Computed values

At the HSE06 hybrid DFT level, Be2ScWS3O3 (P1) (remark: doubtful: a missing or small moment may come from starting with too little spin, or none) shows a calculated band gap of 0.00 eV.

At the DFT (PBEsol) level, FeCo₂Sb (#139) (ε_biax = -1% in the (001) plane) shows a lattice constant a of 3.853 Å, a lattice constant c of 6.762 Å, a density of 9.774 g/cm³, a mean distance to the nearest neighbour of 2.563 Å, a shortest distance from Fe to its first shell of neighbours of 2.563 Å and a longest distance from Fe to its first shell of neighbours of 2.725 Å.

According to PET-MAD-S 1.6 (machine-learned potential), skutterudite IrSb₃ (ε_biax = -1.6% in the (111) plane) has a volume of 24.8 Å³/atom. Experimentally, unstrained IrSb3 (Im-3) has a volume of 24.73 Å³/atom (diffraction).

At the r2SCAN meta-GGA level, Ca₂CuO₃ (#71) (ε_biax = -1% in the (100) plane) shows a longest distance from Ca to its first shell of neighbours of 2.488 Å and a strain normal to the (100) plane of 0.486 %.

According to LC-ωPBE, ZrS3 (P21/m) (+2.25% uniaxial strain along [100], other dimensions held) has a calculated band gap of 6.86 eV. Experimentally, unstrained ZrS3 (ZrSe3 type, P21/m) has an optical gap of 2.2 eV (optical absorption).

At the MACE-MPA-0 (machine-learned potential) level, V3Co (Pm-3n) shows a formation energy of -0.18 eV/atom.

At the HSE06 hybrid DFT level, Zr₃Ni (#123) shows a lowest optical phonon at the zone centre (negative if imaginary) of 102.3 cm⁻¹.

According to r2SCAN meta-GGA, V3Pd2 (I4/mmm) has a lowest optical phonon at the zone centre (negative if imaginary) of 97.54 cm⁻¹.